We ran GGA-PBE on Ni5 Sb1 Tb1 (R-3m) and found that its volume is 14 Å³/atom.
When Cs4WTeO6 (P3) (+2.25% shear strain between [1-100] and [11-20]) is calculated with DFT-LDA (remark: doubtful), the mean electron effective mass is 3.48 m_e.
We ran GGA-PBEsol on 8H-silicon carbide (P63mc) ((10-10) biaxial strain, ε = -0.8%) and found that its lattice constant c is 19.97 Å, its density is 3.265 g/cm³, its mean distance to the nearest neighbour is 1.876 Å, its shortest distance from C to its first shell of neighbours is 1.875 Å, its longest distance from C to its first shell of neighbours is 1.884 Å and its strain normal to the (10-10) plane is 0.288 %. Experimentally, unstrained SiC (8H, P63mc) has a = 3.079, c = 20.147 Å (300 K). Experimentally, unstrained SiC (hexagonal, P63mc) has a density of 3.2 g/cm³ (300 K).
When NiAgPt2 (R-3m) is calculated with MACE-MPA-0 (machine-learned potential), the shear modulus (Hill average) is 62.38 GPa, the Young's modulus (Hill average) is 168.4 GPa, the elastic constant C11 is 314.2 GPa, the elastic constant C12 is 158.1 GPa, the elastic constant C13 is 120.2 GPa and the elastic constant C33 is 267.6 GPa.
We ran GGA-PBEsol on ordered Hf0.5Zr0.25Ti0.25O2 (Amm2) and found that its lattice constant a is 3.529 Å, its lattice constant b is 7.040 Å, its lattice constant c is 10.34 Å, its density is 8.069 g/cm³ and its mean distance to the nearest neighbour is 1.999 Å.
When L12 MgAg3 is calculated with GGA-PBEsol, the volume is 17 Å³/atom. When it is measured, the volume is 17.34 Å³/atom (diffraction).
When TiAs (Fm-3m) is calculated with GGA-PBEsol, the elastic constant C44 is 40.85 GPa, the Poisson's ratio (Hill average) is 0.275, the longitudinal speed of sound in a polycrystal is 6.000 km/s, the transverse speed of sound in a polycrystal is 3.341 km/s and the elastic Debye temperature is 432.2 K.
We ran GGA-PBE on Ca3 Hg2 (P4/mbm) ((110) biaxial strain, ε = +1.5%) and found that its calculated band gap is 0.0 eV.
We ran rev-vdW-DF2 on Sn1 Te2 Zn1 (P-6m2) (remark: doubtful: it includes the strain energy of another functional's geometry) and found that its formation energy is -0.2 eV/atom.
When hexagonal nickel(II) telluride is calculated with PW91 (remark: doubtful), the density of states within about 0.2 eV of the Fermi level is 0.533 states/eV per atom and the mean Fermi velocity is 5.195 10⁵ m/s.
We ran PET-OMat-S (machine-learned potential) on Mo4GaTe8 (F-43m) and found that its formation energy is -0.3 eV/atom.
We ran CHGNet 0.3.0 (machine-learned potential) on Ge1 Hf2 O6 (C222) ((100) biaxial strain, ε = -1%) and found that its volume is 22 Å³/atom.
When K2TaNbO6 (P4/mmm) is calculated with GGA-PBEsol, the formation energy is -2.7 eV/atom.
When ordered In0.125Ga0.625Al0.25P (Cm) is calculated with GGA-PBEsol, the density is 3.819 g/cm³, the mean distance to the nearest neighbour is 2.366 Å, the lattice constant a is 26.45 Å, the lattice constant b is 3.876 Å, the lattice constant c is 6.711 Å and the β of the conventional cell is 104.7 °.
We ran PET-OMat-S (machine-learned potential) on ordered PdIrGe0.5Si0.5 (P-6m2) and found that its volume is 14 Å³/atom.
We ran rSCAN on Ag3 In1 Ni2 (P-6m2) and found that its density of states within about 0.2 eV of the Fermi level is 0.582 states/eV per atom.